Simulation summary

As measured, CaGeO3 (Pnma) has a volume of 10.32 Å³/atom (diffraction). r2SCAN, at 300 K with vibrations predicts that CaGeO3 perovskite (space group Pnma) has a cell volume per atom of 10.5 Å³ per atom.

Measurements on MnP4 (P-1) find a = 5.861, b = 5.104, c = 5.836 Å (diffraction, on the paper's own axes). vdW-DF3-opt2 predicts that 2-MnP4 (space group P-1) has an a-axis lattice constant of 5.103 Å, a b-axis lattice constant of 5.817 Å, a c of 5.850 Å, an α of 107.29 degrees, a lattice angle β of 115.92 degrees and an angle between the a and b axes of 93.91 degrees.

r2SCANh gives Na2CdSnS4 (space group C2) (on the r2SCAN+rVV10 structure) a calculated minimum direct energy gap of 3.01 eV.

In the lab, PdH (Fm-3m) shows a bulk modulus of 159 GPa (X-ray diffraction to 100 GPa). RPBE gives palladium monohydride (space group Fm-3m, no. 225) a B_0 of 159 GPa.